Calculated properties

crystal  space group  theory  remark  result  experimental value
Ba2NiIrO6 (barium nickel iridium oxide)  Fm-3m  r2SCAN+U  -  energy above hull 0.0 meV/atom; density 7.90 g/cm³; formation energy with spin-orbit coupling -2.009 eV/atom  -
Sc4AsP2  Cmcm  DFT-r2SCAN  -  shear modulus 51.7 GPa; Young's modulus 130 GPa; Poisson ratio 0.26; density 3.73 g/cm³; hydrostatic bulk modulus 91.3 GPa; universal anisotropy index 0.21  -
Ba2LaTi2O7 (barium lanthanum titanium oxide)  I4/mmm  r2SCAN+U  metallic, and in good metals electrons carry most of the heat  bulk over shear modulus 2.01; longitudinal sound speed 6.08 km/s; transverse sound speed 3.33 km/s; mean sound speed 3.71 km/s; Debye temperature 458 K; minimum lattice thermal conductivity 1.2 W/(m K)  -
Ti2CuB2 (titanium copper boride)  Cmmm  DFT-r2SCAN  -  mean Bader charge (Ti) 1.45 e; mean Bader charge (Cu) -0.81 e; mean Bader charge (B) -1.04 e  -
ordered BaIn0.8Ga0.2  P4/mmm  DFT-r2SCAN  -  electrons per atom (filled shells, Ba 5p) 6.0; band centre from the Fermi level (filled shells, Ba 5p) -14.17 eV; electrons per atom (filled shells, In 5s) 1.7; band centre from the Fermi level (filled shells, In 5s) -5.03 eV; electrons per atom (filled shells, In 5p) 2.6; band centre from the Fermi level (filled shells, In 5p) -1.12 eV  -
Cs5Ga3Se7  C2/m  r2SCAN+rVV10  -  computed least direct gap 2.63 eV  -
CaZn6Al intermetallic  P4/mmm  DFT-r2SCAN  -  states at the Fermi level 0.34 per eV per atom  -
TiCuSi2 (titanium copper silicide)  P4/nmm  DFT-r2SCAN  -  volume 13.6 Å³/atom  -
Na2P2S6  P21/m  DFT-r2SCAN  -  field gradient Vzz (Na) 0.67 ×10²¹ V/m²; field gradient's asymmetry (Na) 0.25; quadrupole coupling size (Na) 1.69 MHz; highest NQR line (Na) 0.856 MHz  -
Ca3Mg2Zn2 intermetallic  C2/m  DFT-r2SCAN  -  unscreened plasma energy of free electrons 4.66 eV; least unscreened plasma energy over polarisations 4.30 eV; lowest plasmon 10.60 eV; plasmonic quality −ε1/ε2 at 633 nm 2.0; sunlight absorbed by an opaque piece 22 %; daylight through a 10 nm film 46 %  -
CsTlPaCl6 (cesium thallium protactinium chloride)  P-31c  r2SCAN+rVV10  -  net moment 0.11 μB/atom  -
Sr3ZnIn2 intermetallic  Cmmm  DFT-r2SCAN  -  quadrupole coupling size (In) 19.3 MHz; highest NQR line (In) 3.16 MHz  -
WFe2Rh5 intermetallic  I4/mmm  DFT-r2SCAN  metallic, and in good metals electrons carry most of the heat  bulk over shear modulus 1.97; longitudinal sound speed 5.88 km/s; transverse sound speed 3.24 km/s; mean sound speed 3.61 km/s; Debye temperature 450 K; minimum lattice thermal conductivity 1.2 W/(m K)  -
K7Fe4Te8 (potassium iron telluride)  Cc  r2SCAN+rVV10  -  net moment 0.37 μB/atom  -
Mg4Ag5Sn intermetallic  P4/mmm  DFT-r2SCAN  -  states at Fermi level with spin-orbit coupling 0.25 per eV per atom  -
Cu7Se2S2  Cmmm  DFT-r2SCAN  -  field gradient Vzz (Se) 4.84 ×10²¹ V/m²; field gradient's asymmetry (Se) 0.49; field gradient Vzz (S) 2.79 ×10²¹ V/m²; field gradient's asymmetry (S) 0.96; quadrupole coupling size (S) 4.69 MHz; highest NQR line (S) 2.68 MHz  -
SrV3O7 (strontium vanadium oxide)  Pmmn  DFT-HSE06  -  computed least direct gap 3.82 eV  -
MgMn5Ti(PO4)6  P1  r2SCAN+U  -  net moment 0.35 μB/atom  -
TlBr2 (thallium bromide)  Pnna  r2SCAN with spin–orbit coupling  -  valence spin splitting 0.00 meV; valence spin splitting coefficient α 0.00 eV Å; conduction spin splitting 0.00 meV; conduction spin splitting coefficient α 0.00 eV Å  -
La3Y2In3  Immm  DFT-r2SCAN  -  absorption of a small sphere in water (400 to 700 nm) 18 μm²/μm³; absorption of a small sphere in water (700 to 1350 nm) 4.5 μm²/μm³  -
La2RhAl7 intermetallic  P-4m2  DFT-r2SCAN  -  reflectance (450 nm) 52 %; reflectance (550 nm) 62 %; reflectance (633 nm) 63 %; reflectance (650 nm) 63 %  -
C12H22Br2  C2/c  r2SCAN+rVV10  -  electron density of states mass 2.1 m_e; effective density of conduction states at 300 K 7.8e+19 per cm³; distance to the next conduction band 0.67 eV; hole mass 1.3 m_e; hole density of states mass 2.1 m_e; effective density of valence states at 300 K 7.5e+19 per cm³  -
bytízite (Cu3SbSe3)  -  DFT-HSE06  -  computed least direct gap 1.52 eV; computed band gap with spin-orbit coupling 1.27 eV; computed least direct gap with spin-orbit coupling 1.47 eV  optical gap 0.95 eV (roughly, from a Tauc plot for an indirect gap, at room temperature, by optical absorption, on a powder)
Na2ZnSi3O8  P21  DFT-HSE06  -  computed least direct gap 5.92 eV; computed band gap with spin-orbit coupling 5.92 eV  -